crystal, symmetry, system, theory, remark, result, experiment
rhombohedral Al2YLuO6, #155, -, PBE, -, hole mass (harmonic mean over directions) 0.914 m_e, -
Sn2GeSi, Pmm2, "+1% biaxial strain in the (001) plane, other dimensions held", PBE, -, density of states within about 0.2 eV of the Fermi level 0.054 states/eV per atom, -
FeI2, -, nanosheet, HSE03, -, magnetic moment 1.33 μB/atom, -
orthorhombic CrMoO4, #65, -, PBEsol, doubtful: this method may have relaxed the cell to another structure than the given one, volume 10.2 Å³/atom, -
monoclinic ZnCu7, #10, +0.8% biaxial strain in the (001) plane, PBE, -, "density of states at the Fermi level 0.282 states/eV per atom; energy relative to the unstrained cell 1.129 meV/atom; mean in-plane stress, positive in tension 1.952 GPa", -
InGaSe2, I222, -, SevenNet-l3i5 (machine-learned potential), without LO-TO splitting, highest zone-center phonon 244 cm-1, -
orthorhombic TiSnSi2O8, #65, -, PBEsol, -, calculated smallest direct gap 1.726 eV, -
trigonal ordered In0.5Ga0.5N, #156, -1.2% uniaxial strain along [0001], PET-OMAD-S+D3(BJ) (machine-learned potential), -, lowest optical phonon at the zone centre (negative if imaginary) 100.8 cm⁻¹, -
monoclinic ordered Hf0.5Zr0.5Cl4, #3, -, PBE+D3(BJ), doubtful, hole mass (harmonic mean over directions) 2.027 m_e, -
orthorhombic ordered Hf0.5Ti0.5Si, #65, -, PBEsol, -, volume 15.6 Å³/atom, -
rhombohedral SeICl, #148, -, RPBE+D3, -, electron effective mass 1.12 m_e, -
MgYGaSnN4, Pm, -, PBEsol, -, electron effective mass 0.17 m_e, -
ZrSe2, P21/c, -, GFN1-xTB (tight binding), -, calculated smallest direct gap 0.578 eV, ZrSe2 (P-3m1): smallest direct gap 1.61 eV
orthorhombic W6Ta, #69, -1% biaxial strain in the (010) plane, GFN1-xTB (tight binding), -, volume 16.8 Å³/atom, -
willemite-II Si3N4, I-43d, -, PBE0, -, calculated band gap 6.28 eV, Si3N4 (amorphous): band gap 5.0 eV (298 K)
GeCrTe3, -, sheet, HSE06, -, largest spin moment on one atom 3.287 μB, -
orthorhombic NbBiSn2O6, #25, -, LDA, -, electron effective mass 0.56 m_e, -
cubic BeSO4, #216, -, PBE+D3(BJ), doubtful, hole mass (harmonic mean over directions) 1.813 m_e, -
Sr2Ni6Au3, R-3c, -, PBE, -, largest spin moment on one atom 0.450 μB, -
tetragonal AuCoMn2, #123, +5.4% shear strain between [110] and [001], PBEsol, not the ground state, density of states within about 0.2 eV of the Fermi level 0.527 states/eV per atom; mean Fermi velocity 4.405 10⁵ m/s; spin polarisation near the Fermi level -15.38 %; largest spin moment on one atom 3.365 μB; energy relative to the unstrained cell 13.78 meV/atom; shear stress 6.003 GPa, -
orthorhombic Ti2LaKO6, #38, -, LAK, doubtful: it includes the strain energy of another functional's geometry, formation energy -3.44 eV/atom, -
zinc-blende CuI, -, -, PBEsol+D3(BJ), doubtful, longitudinal speed of sound in a polycrystal 3.887 km/s; transverse speed of sound in a polycrystal 1.606 km/s; elastic Debye temperature 184.7 K, "longitudinal speed of sound 2.797 km/s (zincblende, single crystal, 300 K, Hill average of single-crystal constants, ultrasonic pulse), Debye temperature 181 K (zincblende)"
hexagonal MoSeTe, #187, -, GLLB-SC, -, electron effective mass 0.68 m_e, -
BaCaTi2O6, Fm-3m, -, vdW-DF-cx, -, electron effective mass 0.57 m_e, -